Task: estimate the LDA result for monoclinic Hf2ZrTiN2 (No. 6) (superlattice, 1/1 stacking) (remark: doubtful: it includes the strain energy of another functional's geometry).
Answer: formation energy -1.4 eV/atom

Q: What does mBEEF give for cubic TiTcPdAl (No. 216) (remark: doubtful: the average over energy may be far from the value at the Fermi level itself, and can even change the other way)?
A: The density of states within about 0.4 eV of the Fermi level is 0.199 states/eV per atom.

Task: estimate the r²SCAN result for A15 V3Sn.
Answer: formation energy -0.1 eV/atom
Experimentally, V3Sn (Pm-3n) has a formation enthalpy of -66.9 kJ/mol, or -0.173 eV/atom (cubic, 298 K).

Q: What does r²SCAN give for MnRuAs2P2 (P2/m) (1 + 1 superlattice)?
A: The mean distance to the nearest neighbour is 2.348 Å, the β of the conventional cell is 91.12 ° and the mean distance from P to its 4 nearest neighbours is 2.372 Å.

Q: What does r²SCAN give for cubic Nb6CoRh (No. 200) (superlattice, 1/1 stacking)?
A: The density of states within about 0.4 eV of the Fermi level is 0.875 states/eV per atom.

Q: What does LAK give for trigonal PdAuNiSn2 (No. 156)?
A: The density of states within about 0.4 eV of the Fermi level is 0.350 states/eV per atom.

Q: What does Stillinger-Weber (force field) give for tetragonal ordered HgSe0.5S0.5 (No. 115) (superlattice, 3/3 stacking)?
A: The bulk modulus is 59 GPa.

Task: estimate the r²SCAN result for monoclinic Hf2Zr2RuRh3 (No. 8) (superlattice, 2/2 stacking).
Answer: density 11.15 g/cm³, mean distance to the nearest neighbour 2.703 Å, lattice constant a 19.60 Å, lattice constant b 3.248 Å, lattice constant c 8.880 Å and β of the conventional cell 90.00 °

Q: What does r²SCAN give for orthorhombic LaCuHgAu (No. 38) (superlattice, 1/1 stacking)?
A: The mean distance from Hg to its 10 nearest neighbours is 3.054 Å.

Q: What does PET-OMat-S (machine-learned potential) give for TaWAs2 (P21/c) (2 + 2 superlattice)?
A: The volume is 17 Å³/atom.

Q: What does r²SCAN give for zircon-type ScVO4 (I41/amd)?
A: The volume is 12 Å³/atom.
As measured, it has a volume of 11.72 Å³/atom (diffraction).

Q: What does r²SCAN+rVV10 give for monoclinic ordered SnSe0.5S0.5 (No. 6) (superlattice, 3/3 stacking)?
A: The density is 5.641 g/cm³, the mean distance to the nearest neighbour is 2.684 Å, the lattice constant a is 4.356 Å, the lattice constant b is 12.26 Å, the lattice constant c is 6.075 Å and the β of the conventional cell is 108.5 °.